Formula, Symmetry, System, Method, Remark, Ionisation energy [eV], experiment
AlAs, Pa-3, "(001) surface, 7.0 Å film", DFT-PBEsol, -, 5.60, AlAs (F-43m): ionisation energy = 6 eV
YVO4, I41/amd, "(100) surface, 3.6 Å film", PBE+U, -, 6.91, -
ZrSn2S6, -, 2D slab, DFT-PBEsol, -, 6.58, -
Janus PtSSe, -, "2D slab, 1 monolayer", rev-vdW-DF2, doubtful, 5.70, -
Sb2Te3 (diantimony tritelluride), "R-3m, No. 166", "2D slab, 1 monolayer", DFT (LDA), -, 5.18, -
Si3Ge2Sn (11-20), "P3m1, No. 156", "H-passivated thin film, t = 8.1 Å", DFT (LDA), -, 4.69, -
RbInS2 (110), "I-42d, No. 122", 10.4 Å thick film, DFT-PBEsol, -, 5.15, -
Sr2HfTiO6, I4/m, "(100) surface, 5.7 Å film", DFT-PBE, -, 5.35, -
Sn2SiGe3 (11-20), "P3m1, No. 156", "H-passivated thin film, t = 6.3 Å", DFT-PBEsol, -, 4.65, -
theta-aluminum(III) oxide (001), -, 22.0 Å thick film, DFT-PBE, -, 6.54, -
ordered InP0.8Sb0.2 (11-20), "R3m, No. 160", 4.2 Å thick film, vdW-DF-cx, -, 5.14, -
Hf2PtNiGe2 (11-20), "R3m, No. 160", 8.4 Å thick film, DFT-PBEsol, -, 4.17, -
Al3PN2 (110), "Cmc21, No. 36", 5.0 Å thick film, DFT-PBE, -, 5.86, -
α-KHF2, I4/mcm, "(100) surface, 13.7 Å film", DFT (LDA), -, 8.69, -
InAl2Sb3 (100), "Imm2, No. 44", 8.9 Å thick film, r2SCAN+D3(BJ), -, 5.01, -
zinc-blende AlP, F-43m, "(110) surface, 7.7 Å film", hybrid DFT (HSE06), -, 6.28, -
CdCl2 (cadmium dichloride), "Pnnm, No. 58", "(001) face, 9.7 Å thick film", DFT (r2SCAN), -, 7.66, -
3R-tungsten(IV) sulfide, -, "2D slab, layer count 3", DFT (LDA), doubtful, 5.24, "WS2 (R3m): ionisation energy = 5.74 eV (film, 1 layer)"
cubic scandium(III) nitride (001), -, 6.8 Å thick film, revPBE, -, 3.38, -
Ga4AlSb5, Imm2, "(100) surface, 8.8 Å film", DFT (r2SCAN), -, 4.81, -
chalcopyrite magnesium silicon nitride (110), -, 8.1 Å thick film, DFT-PBEsol, -, 5.35, -
ordered HgSe0.8Te0.2 (100), "I-4m2, No. 119", 4.4 Å thick film, DFT-PBEsol, -, 5.16, -
NaBiS2 (sodium bismuth disulfide), "Fdd2, No. 43", "(010) face, 8.7 Å thick film", DFT-PBE, -, 4.74, -
SiO2 (silicon(IV) oxide), "C2221, No. 20", "(110) face, 13.1 Å thick film", DFT-PBEsol, -, 6.97, SiO2 (amorphous): ionisation energy = 9.4 eV